1. LuRhO3 (Pnma), (100) surface, on: cation: r²SCAN (remark: with the H2O split) cation-site H2O adsorption energy -2.38 eV
2. (001)-oriented Ti2Ta2Ni11Te surface (No. 119), spin-restricted: r²SCAN γ_surf 0.1 J/m2
3. Ag2Hg2InV3O12 (No. 9): r²SCAN density 6.43 g/cc, energy relative to the most stable decomposition products 10 meV per atom, energy of cohesion 4.54 eV/atom
4. KAu4In2 (No. 139): r²SCAN average volume per atom 22 Å3/atom [experimental value: KAu4In2 (I4/mcm): volume = 22.45 Å³/atom (293 K, diffraction)]
5. Sc2Ti6N7 (No. 225): PBEsol G 170 GPa, E 414 GPa
6. PdTl2In (No. 64): r²SCAN density 10.71 g/cc, energy relative to the most stable decomposition products 94 meV per atom, energy of cohesion 2.86 eV/atom, N(E_F) 0.37 per eV per atom
7. (010)-oriented KAlOS surface (No. 64): r²SCAN γ_surf 0.1 J/m2
8. HfAuAl (No. 216): an optimally tuned hybrid (PBE-based, with a spin-orbit correction) computed difference between the minimum direct gap and the fundamental gap with the optimally tuned hybrid functional 0.23 eV
9. Ti17N18 (No. 156): r2SCAN+rVV10 K_0 295 GPa
10. BaMg4Te5 (No. 198): HSE06 computed min. direct gap 3.06 eV
11. HfTa2N2Se2 (P-3m1), (0001) surface, slab: large: RPBE adsorption energy of atomic oxygen at the GGA-RPBE level 3.24 eV
12. (10-1)-oriented RbKCuP surface (No. 11): HSE06, as a correction to r2SCAN+rVV10 HSE06 depth of the valence band maximum below the vacuum level 1.58 eV, electron affinity χ of the lowest-energy surface calculated with HSE06 -0.27 eV